crystal & space group & observed & theory & birefringence δ & n \\
\hline
NaAlTe$_2$ & I4/mcm, tetragonal & - & B3LYP, of the electrons alone, at long wavelengths & 0.262 & 2.425 \\
ordered PbZr$_{0.5}$Ti$_{0.5}$O$_3$ & P4mm, tetragonal & PbZr0.5Ti0.5O3 (alloy, P4mm): refractive index 2.54 (film, ellipsometry at 633 nm) & r2SCANh, of the electrons alone, at long wavelengths & 0.055 & 2.339 \\
R-phase BiFeO$_3$ & - & size of the birefringence 0.34 (at 550 nm, optically negative, 297 K, retardation measured on an oblique cut); BiFeO3 (R3c): refractive index 2.6 (film, at 635 nm, transmission) & HSE06, on the structure from r2SCAN, of the electrons alone, at long wavelengths & 0.135 & 2.512 \\
wurtzite-kesterite Ag$_2$ZnSiS$_4$ & - & - & r2SCAN, of the electrons alone, at long wavelengths & 0.071 & 2.419 \\
ZnGeAsP & I2$_1$2$_1$2$_1$, orthorhombic & - & r2SCANh, of the electrons alone, at long wavelengths & 0.045 & 3.279 \\
MgHgO2 & R-3m & - & HSEsol, of the electrons alone, at long wavelengths & 0.185 & 2.130 \\
Ca$_2$FeO$_3$Cl & P4/nmm, tetragonal & - & HSE06, on the structure from r2SCAN, of the electrons alone, at long wavelengths & 0.089 & 1.978 \\
RaLu$_2$O$_4$ & Cmcm, orthorhombic & - & PBE0, of the electrons alone, at long wavelengths & 0.059 & 1.972 \\
SrRu$_2$O$_6$ & P$\bar{3}$1m, trigonal & - & HSE06, on the structure from r2SCAN, of the electrons alone, at long wavelengths & 0.974 & 2.522 \\
Bi$_3$GaO$_6$ & Cmc2$_1$, orthorhombic & - & r2SCANh, of the electrons alone, at long wavelengths & 0.088 & 2.269 \\
YAlS$_3$ & Ama2, orthorhombic & - & r2SCAN, of the electrons alone, at long wavelengths & 0.306 & 2.072 \\
Zr$_3$GeO$_8$ & I$\bar{4}$2m, tetragonal & - & r2SCAN, of the electrons alone, at long wavelengths & 0.086 & 2.189 \\
LaCr$_3$(BO$_3$)$_4$ & R32, rhombohedral & - & HSE06, on the structure from r2SCAN+U, of the electrons alone, at long wavelengths & 0.094 & 1.935 \\
Dy$_2$TeS$_2$ & Immm, orthorhombic & - & HSE06, of the electrons alone, at long wavelengths & 0.303 & 2.424 \\
orthorhombic Bi$_2$SiO$_5$ & Cmc2$_1$, orthorhombic & - & r2SCANh, of the electrons alone, at long wavelengths & 0.132 & 2.089 \\
Bi3AsTe6 & R3m & - & r2SCAN, of the electrons alone, at long wavelengths & 1.197 & 5.411 \\
NaGaVO$_4$ & P2/c, monoclinic & - & HSE06, on the structure from r2SCAN+U, of the electrons alone, at long wavelengths & 0.532 & 1.919 \\
CuTaO$_3$ & R$\bar{3}$c, rhombohedral & - & r2SCANh, of the electrons alone, at long wavelengths & 0.045 & 2.582 \\
Ag$_2$HgSiSeS$_3$ & Cm, monoclinic & - & r2SCANh, of the electrons alone, at long wavelengths & 0.142 & 2.562 \\
calciotantite (CaTa$_4$O$_{11}$) & - & - & r2SCANh, of the electrons alone, at long wavelengths & 0.058 & 2.114 \\
chalcopyrite ZnSnP$_2$ & I$\bar{4}$2d, tetragonal & - & HSEsol, of the electrons alone, at long wavelengths & 0.010 & 3.120 \\
ordered Ge$_{0.125}$Si$_{0.875}$ & P$\bar{4}$3m, cubic & - & r2SCANh, of the electrons alone, at long wavelengths & 0.000 & 3.380 \\
LaAuO$_2$ & P6$_3$/mmc, hexagonal & - & HSE06, of the electrons alone, at long wavelengths & 0.027 & 2.092 \\
ordered MgSe$_{0.75}$S$_{0.25}$ & R3m, rhombohedral & - & r2SCAN, of the electrons alone, at long wavelengths & 0.004 & 2.034 \\
Gd$_2$Mo$_3$O$_{12}$ & P$\bar{4}$2$_1$m, tetragonal & Gd2Mo3O12 (phase not stated): refractive index 1.8637 (single crystal, at 1064 nm, greatest principal value) & HSE06, on the structure from r2SCAN, of the electrons alone, at long wavelengths & 0.046 & 1.770 \\
ordered CuBSe$_{1.5}$S$_{0.5}$ & C2, monoclinic & - & r2SCANh, of the electrons alone, at long wavelengths & 0.071 & 2.805 \\
Li$_8$CoO$_6$ & P6$_3$cm, hexagonal & - & HSE06, on the structure from r2SCAN+U, of the electrons alone, at long wavelengths & 0.000 & 1.806 \\
antifluorite Mg$_2$Si & - & refractive index 4 (at 550 nm, approximate value) & r2SCANh, of the electrons alone, at long wavelengths & 0.000 & 3.479 \\
K2HfF6 & C2/c & refractive index 1.449 (monoclinic, single crystal, least principal value) & r2SCAN0, of the electrons alone, at long wavelengths & 0.023 & 1.453 \\
zinc-blende InP & - & refractive index 3.45 (at 918 nm) & B3LYP, of the electrons alone, at long wavelengths & 0.000 & 3.132 \\
Mn$_2$FeTaO$_6$ & R3, rhombohedral & - & HSE06, on the structure from r2SCAN+U, of the electrons alone, at long wavelengths & 0.082 & 2.242 \\
MgCd$_2$Te$_3$ & Cc, monoclinic & - & HSEsol, of the electrons alone, at long wavelengths & 0.005 & 2.512 \\